Calculated properties

ZnMoV2 in Immm / GGA-PBEsol / density of states within about 0.4 eV of the Fermi level: 0.942 states/eV per atom / highest zone-centre vibration of the computed cell: 288.8 cm⁻¹
PtSrGe3 in I4mm / r²SCAN (remark: without LO-TO splitting) / top optical phonon: 229 cm-1
CsRbAuBr in F-43m / GGA-PBEsol / volume: 36 Å³/atom
IrTa7 in I4/mmm / HSE06 / energy of formation: -0.3 eV/atom
CuRhTe4 in P2/m, at a pressure of 2 GPa / GGA-PBEsol / calculated band gap: 0.0 eV
inverse perovskite InSc3N / optB88-vdW / density of states within about 0.2 eV of the Fermi level: 0.486 states/eV per atom
BiPTe2I2 in Pm / LDA / lowest optical phonon at the zone centre (negative if imaginary): 50.08 cm⁻¹
PbCs2Cl2At2 in I4/mmm, uniaxial [110] strain of -2% / LDA / energy relative to the unstrained cell: 1.400 meV/atom / uniaxial stress, positive in tension: -0.553 GPa
AlCu2Pd in P4/mmm / PET-OMAD-S (machine-learned potential) / bulk modulus: 153 GPa
CuNiZr4 in P4/mmm / LDA (remark: doubtful: it includes the strain energy of another functional's geometry) / energy of formation: -0.2 eV/atom
ordered Sn0.2Ge0.4Si0.4 in R3m / r²SCAN+rVV10 / energy of formation: 0.1 eV/atom
CdAg2SiSe2Te2 in Fmm2 / GGA-PBEsol / lowest optical phonon at the zone centre (negative if imaginary): 22.79 cm⁻¹ / mean lattice thermal conductivity at 300 K: 0.808 W/(m K) / mean lattice thermal conductivity at 300 K with a single isotope of each element: 0.812 W/(m K)
HfPbK2Te4 in P2/m / r²SCAN / hole mass (harmonic mean over directions): 0.378 m_e
GaAg3 in Pm-3m / HSE12 / volume: 17 Å³/atom
InZr4AgC2 in P-6m2 / r²SCAN / density: 7.093 g/cm³ / mean distance to the nearest neighbour: 2.504 Å / lattice constant a: 3.330 Å / lattice constant c: 14.91 Å / mean distance from the Ag site to its 12 nearest neighbours: 3.204 Å
tetragonal PTO, shear strain of +1.5% between the [001] and [100] directions / r²SCAN (remark: without LO-TO splitting) / top optical phonon: 741 cm-1; vs experiment: unstrained PbTiO3 (tetragonal perovskite, P4mm): highest zone-centre phonon = 626.8 cm⁻¹ (ceramic, 300 K, unpolarised Raman)